| formula | symmetry | system | functional | remark | cell volume per atom [Å³/atom] | measured |
|---|---|---|---|---|---|---|
| NaInH4 | R-3m | - | DFT (PBEsol) | - | 11.2 | - |
| Ta2ScLuO8 | P2, #3 | (001)-plane biaxial strain: +1.6% | MACE-MPA-0 (machine-learned potential) | - | 12.6 | - |
| Al2AsP | F-43m | - | DFT (PBEsol) | - | 21.7 | - |
| ScPb2NbO6 | Amm2 | +1% biaxial strain in the (001) plane | LAK | - | 14.7 | - |
| TiCo2Al | P4/mmm | - | EAM (force field) | doubtful: it relaxed to a cell whose proportions differ from the given one's by over 8% | 13.9 | - |
| Sr2NaAsI2 | P-6m2, #187 | - | DFT (PBEsol) | - | 34.7 | - |
| barium disulfide | Cmcm, #63 | - | DFT (PBE) | - | 33.1 | BaS2 (C2/c): volume 29.04 Å³/atom (diffraction) |
| Ru3Pt2 | I4/mmm, #139 | (001)-plane biaxial strain: +1.6% | SevenNet-l3i5 (machine-learned potential) | - | 14.9 | - |
| delta3-molybdenum mononitride | - | +2% strain applied along the [0001] axis | DFT (PBE) | - | 10.2 | unstrained MoN (P63mc): volume 10.01 Å³/atom (diffraction) |
| PtHfSe4 | P2/m, #10 | - | rev-vdW-DF2 | - | 23.2 | - |
| NiCoB2 | Amm2, #38 | - | DFT (PBE) | - | 7.9 | - |
| ordered GaP0.2As0.8 | I-4m2, #119 | - | MACE-MPA-0 (machine-learned potential) | - | 23.1 | - |